HSE06 predicts that B2 CoFe (+1.2% biaxial strain in the (110) plane) has a calculated band gap of 0.0 eV. As measured, unstrained CoFe (phase not stated) has a band gap of 0 eV (metallic, no gap).

SevenNet-0 (machine-learned potential) gives Mg3AlN3 (P4/mmm, #123) (remark: without LO-TO splitting) a highest zone-center phonon frequency of 865 cm⁻¹.

PET-OMAD-S (machine-learned potential) predicts that CaPbSn2Te4 (P2/m, #10) has a lowest optical phonon at the zone centre (negative if imaginary) of 26.69 cm⁻¹.

B1WC predicts that NiPtF6 (R-3, #148) (-1.5% biaxial strain in the (10-10) plane) has a largest spin moment on one atom of 1.755 μB.

r²SCAN gives Hg2ZnSeTe2 (Cm, #8) a lowest optical phonon at the zone centre (negative if imaginary) of 21.08 cm⁻¹, a mean lattice thermal conductivity at 300 K of 0.935 W/(m K) and a mean lattice thermal conductivity at 300 K with a single isotope of each element of 0.936 W/(m K).

rVV10 gives PbGeCl2I2 (P-1, #2) a density of 4.903 g/cm³, a mean distance to the nearest neighbour of 2.758 Å, a lattice constant a of 6.414 Å, a lattice constant b of 8.727 Å, a lattice constant c of 8.798 Å and a mean distance from the Ge site to its 5 nearest neighbours of 2.839 Å.

PET-OMat-S (machine-learned potential) predicts that LaPtSi (I41md, #109) (-1.5% biaxial strain in the (001) plane) has a volume of 22 Å³ per atom.

r²SCAN predicts that Sn4AsIBr4 (Cm, #8) has a volume of 35 Å³ per atom.

optB88-vdW gives Cr2Mn3Al (P4/mmm, #123) (at 20 GPa) a density of states within about 0.2 eV of the Fermi level of 0.629 states/eV per atom.

SOGGA gives Ca3N2 (P-3m1) a calculated band gap of 1.7 eV. In experiments on Ca3N2 (α, anti-bixbyite, Ia-3), the band gap is 1.55 eV.

PBEsol gives cubic BaZrO3 (Pm-3m) (+2% uniaxial strain along [001], other dimensions held) a calculated smallest direct gap of 3.290 eV. As measured, unstrained BaZrO3 (cubic perovskite, Pm-3m) has a smallest direct gap of 4.86 eV (UV-visible transmittance).

HSE06 predicts that Na2HfSeO6 (R-3, #148) has a calculated band gap of 4.0 eV.

r²SCAN gives Co3TlAl2 (P4/mmm) (on the lattice of Co3GeAl2) a mean distance to the nearest neighbour of 2.426 Å and a mean distance from the Tl site to its 8 nearest neighbours of 2.615 Å.

HSE06 predicts that ZrMoTe4 (Pmmn, #59) (remark: doubtful: it includes the strain energy of another functional's geometry) has a formation energy of -0.5 eV per atom.

PBEsol gives Cd6S3Se2Te (P3m1, #156) (remark: without LO-TO splitting) a highest zone-center phonon frequency of 285 cm⁻¹.

r²SCAN predicts that Hf2TiCoV4Ge4 (Amm2, #38) has a density of states within about 0.4 eV of the Fermi level of 0.678 states/eV per atom and a highest zone-centre vibration of the computed cell of 328.9 cm⁻¹.

HISS gives SnNbAsO6 (P312, #149) (remark: without LO-TO splitting) a highest zone-center phonon frequency of 812 cm⁻¹.

PET-OMAD-S (machine-learned potential) gives CuAgGa2Br8 (C2, #5) (at 6 GPa) a volume of 24 Å³ per atom.

r²SCAN+D4 gives Cs2Ba2AsSb (P4mm, #99) (at 2 GPa) (remark: doubtful) a mean electronic relative permittivity of 6.325 and a long-wavelength refractive index (mean over directions) of 2.515.

r²SCAN gives TiNbCu4Al2 (Pmm2, #25) a volume of 14 Å³ per atom.

PBEsol gives SrTiF5 (C2/c, #15) (at 4.5 GPa) (remark: without LO-TO splitting) a highest zone-center phonon frequency of 587 cm⁻¹.

PBEsol predicts that RbCdSbBr3Cl3 (P1, #1) (+1.6% uniaxial strain along [100], other dimensions held) has a lowest optical phonon at the zone centre (negative if imaginary) of 24.80 cm⁻¹, a mean electronic relative permittivity of 3.443 and a long-wavelength refractive index (mean over directions) of 1.856.

LAK gives TaMnIrAl (F-43m, #216) a formation energy of -0.6 eV per atom.

HSE06 predicts that Cs4HgP2 (R-3m, #166) has a calculated band gap of 1.3 eV.